Calculated properties

At the PET-MAD-S 1.6 (machine-learned potential) level, Pt4S4SeTe3 [R3m] shows a K_0 of 47 GPa.
According to PBEsol, FePtNi2 [C2/m] (remark: doubtful: it includes the strain energy of another functional's geometry) has a formation energy from the elements of 0.0 eV atom⁻¹.
At the PBE+U level, FeGd2SrS5 [I4/mcm] shows a formation energy from the elements of -1.9 eV atom⁻¹.
According to LDA, Ag [Im-3m] has a mean magnitude of the group velocity on the Fermi surface of 13.95 10⁵ m/s, a C11 of 126.5 GPa, a C12 of 139.1 GPa and a C44 of 74.85 GPa.
According to PBEsol+SOC, MgKCsTe2 [P-4m2] has an electron effective mass of 0.24 m₀.
At the PBEsol level, NiMg2H4 [Cmmm] shows a DOS within ~0.4 eV of E_F of 0.149 states/eV per atom.
In experiments on LiPO3 (monoclinic, P2/c), the formation enthalpy is -1254.8 kJ/mol (298 K). At the rev-vdW-DF2 level, LiPO3 [R3m] shows a formation energy from the elements of -2.1 eV atom⁻¹.
According to r²SCAN, Ti2CaSrO6 [Cmmm] ((001) in-plane biaxial strain of -1%) has a computed E_g^dir of 2.586 eV.
Experimentally, unstrained Co2SiO4 (γ (spinel), Fd-3m) has a density of 5.173 g/cm³ (296 K, X-ray diffraction). At the PBE level, Co2SiO4 [Fd-3m] ((001) in-plane biaxial strain of +1%) shows a calculated density of 5.085 g/cm³, a mean NN distance of 1.786 Å, a shortest Si–neighbor distance in the first coordination shell of 1.666 Å, a longest Si–X distance (X = first-shell neighbor) of 1.666 Å and an out-of-plane strain ε_⊥ for the (001) orientation of -0.930 %.
At the PBE level, BaPbSn2O6 [Pmm2] (+2% biaxial strain in the (100) plane) shows a longest Ba–X distance (X = first-shell neighbor) of 3.175 Å and an out-of-plane strain ε_⊥ for the (100) orientation of -1.197 %.
According to PBE, HfGe2SiO8 [C2] (remark: doubtful) has a m_h* (harmonic average over directions) of 3.915 m₀.
At the MACE-MPA-0 (machine-learned potential) level, NbBiSr2S6 [P4/mmm] shows a formation energy from the elements of -0.9 eV atom⁻¹.
At the SevenNet-l3i5 (machine-learned potential) level, a sheet of GaSb shows a formation energy from the elements of 0.0 eV atom⁻¹.
Measurements on Zn4CdS5 (alloy, F-43m) find a band gap of 3.25 eV (film, 190 nm, optical absorption). At the HSE06@PBE level, Zn4CdS5 [P3m1] ((0001) in-plane biaxial strain of +2%) shows a computed band gap E_g of 2.5 eV.
As measured, FeNbSb (F-43m) has a Debye temperature of 375 K (polycrystal, calorimetric, C/T vs T² fit below 11 K). According to r²SCAN, FeNbSb half-Heusler has a VRH Poisson's ratio of 0.288, a longitudinal sound velocity v_l (polycrystalline) of 5.876 km/s, a speed of sound (shear waves, polycrystal) of 3.207 km/s and a Debye characteristic temperature from elastic data of 411.6 K.
At the LDA level, Mo3WS8 [P-6m2] shows a computed band gap E_g of 0.8 eV.